Experiment gives Bi2WO6 (Pca21) a volume of 13.53 Å³/atom (296 K, diffraction). According to AM05, Bi2WO6 in Pca21 has an average volume per atom of 14 A^3/atom.

At the BEEF-vdW level, Ni2Mo3O8 in P63mc shows an average volume per atom of 11 A^3/atom.

Measurements on Ag2MoI4O14 (C2/c) find a volume of 14.80 Å³/atom (293 K, diffraction). At the PBE+U level, Ag2MoI4O14 in C2/c, No. 15 shows an average volume per atom of 16 A^3/atom.

In experiments on HgF2 (Fm-3m), the volume is 14.17 Å³/atom (diffraction). At the MS2 level, HgF2 in Fm-3m shows an average volume per atom of 14 A^3/atom.